Simulation summary

In the lab, CdP4 (P21/c) shows a = 5.27, b = 5.19, c = 7.66 Å (X-ray diffraction, on the paper's own axes) and a density of 3.9 g/cm³ (monoclinic). Within PBEsol, CdP4 [P21/c] is found to have a cell parameter a of 5.222 Å, a cell length b of 5.121 Å, a cell length c of 7.601 Å, a ρ of 3.911 g cm⁻³, a nearest-neighbor distance averaged over all atoms of 2.273 Å and an angle β between the conventional lattice vectors a and c of 99.17 deg.